rhombohedral YInS₂ (space group R3̄m); r2SCAN meta-GGA; average volume per atom: 25.8 Å³/atom
tetragonal Ca₄SnAs₄ (space group P4̄2₁c); r²SCANh; average volume per atom: 27.9 Å³/atom
monoclinic W₃Se₁₀ (space group C2); r²SCAN+rVV10; average volume per atom: 24.9 Å³/atom
tetragonal Zr₃GeO₈ (space group I4̄2m); r2SCAN meta-GGA; average volume per atom: 11.0 Å³/atom [measured: volume 10.91 Å³/atom (diffraction)]